First-principles data

AlB2-type zirconium diboride, +1% uniaxial deformation along [0001] by DFT-LDA -> volume 9.9 Å3/atom [observed: unstrained ZrB2 (P6/mmm): volume 10.18 Å³/atom (diffraction)]
Sc$_{2}$MnNi$_{3}$ [Cmmm, #65] by MS-B86bl -> near-Fermi-level density of states (DOS, window half-width ≈ 0.2 eV) 0.686 states/eV per atom, degree of spin polarisation around E$_{F}$ -24.30 %, maximum site-projected spin moment 3.688 μB
TaPt$_{2}$Pd [Pmmn, #59], -0.8% (001) biaxial strain by DFT (PBEsol) -> volume 15.1 Å3/atom
Ti$_{2}$H$_{3}$Br$_{3}$ [Amm2, #38] by rev-vdW-DF2 -> net magnetic moment μ 0.07 μB per atom
Sr$_{3}$Mg$_{2}$Ag$_{2}$Sb$_{4}$ [P$\bar{3}$m1, #164], fixed Sr$_{3}$Mg$_{2}$Ag$_{2}$As$_{4}$ cell by DFT (PBEsol) -> calculated VBM–CBM gap 0.00 eV
nitronium nitrate (N2O5) [P63/mmc], at 2 GPa by r²SCAN+D3(BJ) -> m$_{e}$* 7.71 m_0
LiGaCl$_{4}$ (lithium tetrachlorogallate) [I$\bar{4}$, #82] by DFT (PBEsol) -> formation enthalpy -1.42 eV per atom
Cu2CoGeTe4 [I-42m] by WC (remark: not the ground state) -> near-Fermi-level density of states (DOS, window half-width ≈ 0.2 eV) 0.553 states/eV per atom, degree of spin polarisation around E$_{F}$ -43.37 %, maximum site-projected spin moment 1.751 μB
NbAg$_{4}$ [C2/m, #12] by DFT (PBEsol) -> volume 16.7 Å3/atom
Al$_{2}$PAs [P$\bar{3}$m1, #164] by WC -> near-Fermi-level density of states (DOS, window half-width ≈ 0.4 eV) 0.195 states/eV per atom
CoCu3Ni4 [P4/mmm], on the lattice of CoPt3Ni4 by r2SCAN meta-GGA -> near-Fermi-level density of states (DOS, window half-width ≈ 0.2 eV) 0.984 states/eV per atom, degree of spin polarisation around E$_{F}$ -65.65 %, maximum site-projected spin moment 2.121 μB
Hf3NbO8 [Cmmm] by SevenNet-0 (machine-learned potential) -> volume 10.9 Å3/atom
MgCdS$_{2}$ [P4/mmm, #123] by r2SCAN meta-GGA -> calculated E$_{g}$ (direct) 2.030 eV
Y$_{5}$Ga$_{3}$ [P6$_{3}$/mcm, #193] by PET-OMAD-S (machine-learned potential) -> volume 25.3 Å3/atom [observed: Y5Ga3 (P4/ncc): volume 25.85 Å³/atom (diffraction)]
MnCu$_{4}$Hg$_{5}$ [P4/mmm, #123] by DFT (PBEsol) -> net magnetic moment μ 0.37 μB per atom
Ba$_{2}$MgF$_{6}$ [I4/mmm, #139] by DFT (PBEsol) -> elastic constant C$_{33}$ 83.24 GPa, elastic constant C$_{44}$ 34.78 GPa, Poisson's ratio from the Hill-averaged bulk and shear moduli 0.276, longitudinal wave speed c$_{L}$ in a polycrystal 4.615 km s⁻¹, shear sound speed (polycrystalline) 2.568 km s⁻¹, Debye temperature from elastic constants 347.4 K
AlScGe$_{2}$O$_{7}$ [C2, #5] by r2SCAN meta-GGA -> calculated E$_{g}$ (direct) 4.761 eV
Hf$_{2}$ZrCo [Cmc2$_{1}$, #36] by DFT (PBEsol) -> near-Fermi-level density of states (DOS, window half-width ≈ 0.2 eV) 1.152 states/eV per atom
HgSnSeTe [Amm2] by DFT-LDA -> volume 26.8 Å3/atom
HgPbSSe [P2/m, #10], under 6 GPa by HLE17 -> calculated VBM–CBM gap 0.25 eV
Si$_{3}$Ge$_{5}$ [R3m, #160], -1.5% (0001) biaxial strain by DFT (PBEsol) -> volume 21.1 Å3/atom
C6H2B2F2Se4 [P-1] by rVV10 (remark: without LO-TO splitting) -> top zone-centre optical mode 3076 cm-1
MgCd$_{4}$S$_{3}$Se$_{2}$ [R3m, #160] by DFT-LDA -> m$_{e}$* 0.09 m_0
Cu$_{5}$Ag$_{4}$ [I4/m, #87], fixed Pd$_{5}$Ag$_{4}$ cell by r2SCAN meta-GGA -> average nearest-neighbor distance ⟨d$_{NN}$⟩ 2.617 Å, average distance from the Cu site to its first coordination shell 2.738 Å